ZrSn<sub>2</sub>S<sub>3</sub>Se<sub>3</sub> (P3m1); PBE+D3(BJ); mass density: 5.143 g/cm³; mean NN distance: 2.626 Å; lattice parameter a: 3.731 Å; c lattice constant: 17.73 Å; ⟨d⟩ from the Zr site to its 6 NNs: 2.631 Å
FePt<sub>2</sub>Ni (P4/mmm), -1% [001] uniaxial strain; revPBE; density of states within about 0.2 eV of the Fermi energy: 0.794 states/eV per atom; mean magnitude of the group velocity on the Fermi surface: 3.741 10⁵ m/s; spin polarisation near the Fermi level: -53.68 %; maximum atom-resolved spin moment: 3.177 μB
Ge3Si5 (Pmm2), +3% biaxial strain in the (001) plane, other dimensions held; GGA-PBEsol; lowest zone-center optical phonon frequency (negative if imaginary): 81.70 1/cm
V<sub>2</sub>SnSiH<sub>2</sub> (Pmm2); GGA-PBEsol; volume per atom: 11.1 Å^3/atom
Al2SeS (P-6m2); SevenNet-l3i5+D3(BJ) (machine-learned potential); volume per atom: 22.7 Å^3/atom
Li2TaNbO6 (R-3); GGA-PBE; bulk elastic modulus: 142 GPa
MnFePtNi<sub>5</sub> (P4/mmm); GGA-PBEsol; lattice parameter a: 3.593 Å; c lattice constant: 7.112 Å; mass density: 10.84 g/cm³; mean NN distance: 2.506 Å; minimum distance from Ni to its nearest neighbors: 2.494 Å; longest Ni–X distance (X = first-shell neighbor): 2.561 Å
iron diantimonide (Pnnm); GGA-PBE (remark: doubtful); density of states within about 0.2 eV of the Fermi energy: 0.528 states/eV per atom
Na2Se (P63/mmc), at 0.5 GPa; WC; directional harmonic mean hole mass ⟨1/m<sub>h</sub>*⟩⁻¹: 0.364 mₑ
In2GeSiO7 (Cm); GGA-PBE; formation energy per atom: -1.90 eV/atom
ZrSnO<sub>4</sub> (Cmmm); HSE; computed direct gap E<sub>g</sub>,dir: 3.584 eV
Ta<sub>3</sub>MnAl<sub>2</sub>B (Fd-3m); GGA-PBE; volume per atom: 14.5 Å^3/atom
Sc2InGaN4 (Cmmm); r2SCAN+rVV10; modulus of rigidity (Hill average): 135.2 GPa; modulus of elasticity (Hill average): 332.3 GPa; Poisson's ratio (Voigt–Reuss–Hill average): 0.229; longitudinal sound velocity v<sub>l</sub> (polycrystalline): 7.949 km s⁻¹; v<sub>t</sub> (polycrystal): 4.711 km s⁻¹
Ga<sub>2</sub>CS (P3m1), (0001) plane strained biaxially by +1%; GGA-PBE (remark: doubtful); lattice parameter a: 3.571 Å; mean NN distance: 2.115 Å; minimum distance from S to its nearest neighbors: 2.383 Å; longest S–X distance (X = first-shell neighbor): 2.383 Å
Bi3InS3Se3 (R3m); PET-OMAD-S+D3(BJ) (machine-learned potential); volume per atom: 24.4 Å^3/atom
stishovite (SiO2) (P42/mnm); GGA-PBEsol (remark: without LO-TO splitting); highest phonon wavenumber at q = 0 (without LO–TO splitting): 926 1/cm [expt.: highest zone-centre phonon 967 cm⁻¹ (rutile (stishovite), Raman scattering)]
Co<sub>7</sub>Pd<sub>3</sub> (P3m1), +0.5% [1-100] uniaxial strain; PET-OMat-S (machine-learned potential); strain energy: 0.216 meV atom⁻¹; uniaxial stress σ (positive in tension): 1.127 GPa
LuAgNb<sub>4</sub>O<sub>12</sub> (P-1), with the lattice vectors of LuAgV<sub>4</sub>O<sub>12</sub>; GGA-PBEsol; mean NN distance: 1.862 Å; ⟨d⟩ from the Nb site to its 5 NNs: 1.934 Å
W<sub>2</sub>Ti<sub>2</sub>Si<sub>3</sub>Ge (Pmm2), (010) plane strained biaxially by +1%; PET-OMat-S (machine-learned potential); volume per atom: 15.2 Å^3/atom
SiGe (P6<sub>3</sub>/mmc); GFN1-xTB (tight binding); volume per atom: 18.6 Å^3/atom
AgCuAl<sub>2</sub> (P-6m2); r²SCAN; formation energy per atom: -0.07 eV/atom
ZB gallium(III) arsenide; GGA-PBE; modulus of rigidity (Hill average): 40.44 GPa; modulus of elasticity (Hill average): 99.19 GPa; C11: 98.74 GPa; C12: 41.28 GPa; C44: 50.85 GPa [expt.: shear modulus 46.6 GPa, Young's modulus 116 GPa, C11 118.8 GPa (single crystal, 300 K), C12 53.8 GPa (zinc blende, 300 K), C44 59.4 GPa (zinc blende)]
Al<sub>4</sub>Sb<sub>3</sub>As (P-43m); GGA-PBEsol; volume per atom: 28.3 Å^3/atom
FeNi<sub>3</sub>B<sub>4</sub> (Pm), under +5.4% shear between [010] and [001]; MACE-MPA-0 (machine-learned potential); strain energy: 10.37 meV atom⁻¹; shearing stress (τ): 7.738 GPa